Computed values

With PW91, we obtain for Ti2CSn MAX phase (+6.75% shear strain between [0001] and [1-100]) an average DOS within approximately ±0.2 eV of the Fermi level of 0.488 states/eV per atom.
Calculations on intermetallic MnCuZnAl (P4mm, tetragonal) (at 8 GPa) with WC yield an average DOS within approximately ±0.2 eV of the Fermi level of 0.431 states/eV per atom, a mean carrier speed at the Fermi energy of 4.339 10⁵ m/s, a spin polarization around the Fermi energy of -27.41 % and a maximum site-projected spin moment of 2.312 μ_B.
Calculations on copper magnesium selenide (CuMgSe2) (R3m, rhombohedral) (+2% uniaxial strain along [0001]) with r2SCAN yield an average DOS within approximately ±0.2 eV of the Fermi level of 0.567 states/eV per atom and a mean carrier speed at the Fermi energy of 3.543 10⁵ m/s.
Calculations on barium antimonide (BaSb2) (P21/m, monoclinic) (+3% uniaxial strain along [010]) with PBE (remark: doubtful) yield an average DOS within approximately ±0.2 eV of the Fermi level of 0.180 states/eV per atom.
With r2SCAN, we obtain for zirconium titanium nitride (ZrTiN2) (P4/mmm, tetragonal) (+1% uniaxial strain along [001]) an average DOS within approximately ±0.2 eV of the Fermi level of 0.418 states/eV per atom.
With PBEsol, we obtain for intermetallic Al3Mo2 (Fmmm, orthorhombic) an average DOS within approximately ±0.2 eV of the Fermi level of 0.427 states/eV per atom.
With LAK, we obtain for TaNbCN (P4/mmm, tetragonal) an average DOS within approximately ±0.2 eV of the Fermi level of 0.393 states/eV per atom and a mean carrier speed at the Fermi energy of 8.658 10⁵ m/s.
With revPBE, we obtain for intermetallic Ru3Ga4 (C2/m, monoclinic) (-1% biaxial strain in the (100) plane) an average DOS within approximately ±0.2 eV of the Fermi level of 0.746 states/eV per atom.
With PBE, we obtain for LaRh2As2 (P4/nmm) (+0.75% biaxial strain in the (001) plane) an average DOS within approximately ±0.2 eV of the Fermi level of 0.735 states/eV per atom, a strain energy per atom of 1.109 meV atom⁻¹ and a half-trace of the in-plane stress tensor (compression negative) of 1.114 GPa.
With r2SCAN, we obtain for yttrium vanadium oxide (YVO3) (Pm-3m, cubic) (remark: not the ground state) an average DOS within approximately ±0.2 eV of the Fermi level of 0.616 states/eV per atom, a spin polarization around the Fermi energy of 96.46 % and a maximum site-projected spin moment of 1.367 μ_B. Measurements on YVO3 (Pnma) find an ordered moment of 1.72 μB (for V, at 10 K, by neutron diffraction, on a single crystal).
Calculations on Ga2AsSb (R3m, rhombohedral) with PBE (remark: doubtful) yield an average DOS within approximately ±0.2 eV of the Fermi level of 0.034 states/eV per atom.
With LDA, we obtain for Hf2WS3Te3 (Cm) an average DOS within approximately ±0.2 eV of the Fermi level of 0.553 states/eV per atom.
Calculations on L12 Ni3Fe (Pm-3m, cubic) with PBEsol yield an average DOS within approximately ±0.2 eV of the Fermi level of 0.740 states/eV per atom, a mean carrier speed at the Fermi energy of 2.979 10⁵ m/s, a spin polarization around the Fermi energy of -57.23 %, a Voigt–Reuss–Hill shear modulus of 108.7 GPa, a VRH Young's modulus of 281.0 GPa and a single-crystal elastic constant C11 of 317.3 GPa. As measured, Ni3Fe (Pm-3m) has a C11 of 246 GPa (298 K).
Calculations on intermetallic AgCuPtSn (F-43m, cubic) with PBEsol yield an average DOS within approximately ±0.2 eV of the Fermi level of 0.328 states/eV per atom and a mean carrier speed at the Fermi energy of 10.00 10⁵ m/s.
Calculations on intermetallic Re2CoGa (Fm-3m, cubic) (on the lattice of Fe2CoGa) with r2SCAN yield an average DOS within approximately ±0.2 eV of the Fermi level of 1.032 states/eV per atom, a mean carrier speed at the Fermi energy of 2.887 10⁵ m/s, a spin polarization around the Fermi energy of -54.09 % and a maximum site-projected spin moment of 0.980 μ_B.
With r2SCAN, we obtain for Cu2ZnPbS4 (I-4) (remark: doubtful) an average DOS within approximately ±0.2 eV of the Fermi level of 0.216 states/eV per atom.